AlGePo (R-3m, #166) was studied in r2SCAN+rVV10, where its average volume per atom equals 29.6 Å3/atom.
S on Si's site in open-framework Si (Si24) (Cmcm) was studied in the study of a defect (r2SCAN, against HSE06's band edges), where its formation energy of the defect with the Fermi level at mid-gap, under growth conditions that favour it equals 2.21 eV and its mid-gap defect formation energy minimised over sites and allowed chemical potentials equals 2.11 eV.
Cu2ScTe3 (C2/m, #12) was studied in DFT-r2SCAN (remark: another defect is cheaper), where its ΔE for the lowest-energy site swap of two unlike atoms equals 1.31 eV.
Within GW (G₀W₀@r2SCAN), olivine Mg2SiO4 is found to have a calculated VBM–CBM gap of 8.40 eV. As measured, it has a band gap of 8.8 eV (forsterite, olivine, approximate).
Within HISS, MgCdSe2 (P-4m2, #115) is found to have a calculated electronic band gap at the HISS level of 2.91 eV and a calculated HISS minimum direct gap minus fundamental gap of 0.00 eV.
Ba15Cu8SnO24 (C2) was studied in r2SCAN+U, where its formation energy from the elements equals -2.16 eV per atom.
wurtzite GaN (P63mc, #186) was studied in r2SCANh, where its formation energy from the elements equals -0.68 eV per atom. Measurements on it find a formation enthalpy of -160 kJ/mol (298 K, thermochemical tables).
Within r2SCAN+rVV10, AgGe2As3 (Cc, #9) is found to have a shear elastic modulus of 28 GPa and an E of 75 GPa.